When the (100) facet of ordered Hg0.2Mg0.8Te (I-4, tetragonal) (slab thickness = 10.2 Å) is calculated with r2SCAN, the computed E_gap is 1.99 eV.

When a neutral vacancy on the boron sublattice (V_B) (site 1 of 3) in AlB5N6 (R3, rhombohedral) (cell size N_atoms = 48) is calculated with mBJ, the total spin magnetic moment of the cell is 3 μB and the largest local magnetic moment (spin contribution) is 0.524 μB.

We ran r2SCAN on Cd substituting for In in Zn3InGaO6 (R3m) (1 in 4) (remark: doubtful: the moment doesn't fit the electron count, so bands are partly filled on this k-mesh) and found that its total spin magnetic moment of the cell is 0.888 μB and its largest local magnetic moment (spin contribution) is 0.115 μB.

We ran PBE+D3(BJ) on MoSeTe (R3m, rhombohedral) and found that its cell volume per atom is 21.8 Å³ per atom.

We ran r2SCAN on a 2D sheet of Bi2Te3 and found that its lattice parameter a is 4.405 angstrom and its out-of-plane distance between the outermost atoms is 7.538 angstrom.

When ordered K0.25Rb0.75H (Pm-3m, cubic) is calculated with PBE, the cell volume per atom is 26.8 Å³ per atom.

When the (010) surface of GeSiO4 (Cc) (8.9 Å film) is calculated with PBE, the surface energy is 0.85 J m-2.

We ran LDA on the (111) facet of cubic PbF2 (slab thickness = 17.0 Å) and found that its VBM depth below vacuum is 6.67 eV.

We ran EAM (force field) on alpha-W and found that its cell volume per atom is 15.8 Å³ per atom. In experiments on W (Im-3m), the volume is 15.85 Å³/atom (diffraction).

We ran PET-OMat-S (machine-learned potential) on the (010) facet of ordered Sn0.5Ge0.5Te (Cm, monoclinic) (slab thickness = 10.7 Å) and found that its surface energy is 0.30 J m-2.

When Ca4Se3S (Pm-3m) is calculated with PET-MAD-S 1.6+D3(BJ) (machine-learned potential), the cell volume per atom is 25.0 Å³ per atom.

When an antimony dopant on a sulfur site (Sb_S) (site 1 of 4) in ordered W0.25Mo0.75S2 (Pmm2, orthorhombic) (site fraction 1/16) is calculated with r²SCAN+rVV10 (remark: doubtful: the moment doesn't fit the electron count, so bands are partly filled on this k-mesh), the computed max. energy gap near E_F is 0.778 eV and the computed highest occupied to lowest unoccupied eigenvalue gap is 0.000 eV.

We ran PBEsol on MnBi (P63/mmc, hexagonal) and found that its lattice parameter a is 4.233 angstrom, its lattice constant c is 5.657 angstrom, its theoretical density is 9.986 g cm⁻³, its mean nearest-neighbour (NN) spacing is 2.824 angstrom and its minimum distance between any two atoms is 2.824 angstrom. Experiment gives MnBi (P63/mmc) a = 4.27, c = 6.15 Å (NiAs type) and a density of 8.8 g/cm³ (hexagonal).

When a sheet of Nb2S3Te (Pmn21) (1 layer) is calculated with PBE+D3(BJ), the mean nearest-neighbour (NN) spacing is 2.513 angstrom, the out-of-plane distance between the outermost atoms is 3.626 angstrom, the lattice parameter a is 3.307 angstrom and the b is 5.916 angstrom.

When InTaS2Se2 (P21/c, monoclinic) is calculated with r2SCAN, the cell volume per atom is 21.7 Å³ per atom.

When the (100) facet of ordered InP0.4As0.4Sb0.2 (Imm2, orthorhombic) (slab thickness = 8.7 Å) is calculated with PBE, the surface energy is 0.44 J m-2.

When a neutral vacancy on the cadmium sublattice (V_Cd) in Al2Cd (I4/mmm, tetragonal) (cell size N_atoms = 27) is calculated with r2SCAN, the density of states within about 0.4 eV of the Fermi energy is 0.413 states/eV per atom.

We ran PBE on the (100) facet of NiFe (C2/m, monoclinic) (slab thickness = 8.2 Å) and found that its vacuum work function is 4.90 eV.

When SnSi3 (Fmm2) is calculated with PW91 (remark: doubtful: it includes the strain energy of another functional's geometry), the formation energy is 0.19 eV atom⁻¹.

We ran PBEsol on the (11-20) surface of Li3InGa (R3m) (6.8 Å film) and found that its mean nearest-neighbour (NN) spacing is 2.726 angstrom, its geometric slab thickness excluding atomic radii is 5.117 angstrom and its minimum distance between any two atoms is 2.633 angstrom.

When the (010) surface of In2GaN2As (Imm2) (7.5 Å film) is calculated with PBEsol, the mean nearest-neighbour (NN) spacing is 2.124 angstrom, the geometric slab thickness excluding atomic radii is 5.804 angstrom and the minimum distance between any two atoms is 1.919 angstrom.

We ran PBE0 on KZnP (P63/mmc, hexagonal) (ε_biaxial = -1%, strain plane (0001)) and found that its computed max. energy gap near E_F is 2.309 eV and its computed highest occupied to lowest unoccupied eigenvalue gap is 2.309 eV.

When a neutral vacancy on the magnesium sublattice (V_Mg) in MgO (Fm-3m, cubic) (cell size N_atoms = 54) is calculated with r2SCAN, the total spin magnetic moment of the cell is 2 μB and the largest local magnetic moment (spin contribution) is 0.200 μB.

We ran PBEsol on the (110) surface of ScAlN2 (P4/mmm) (19.3 Å film) and found that its VBM depth below vacuum is 3.66 eV.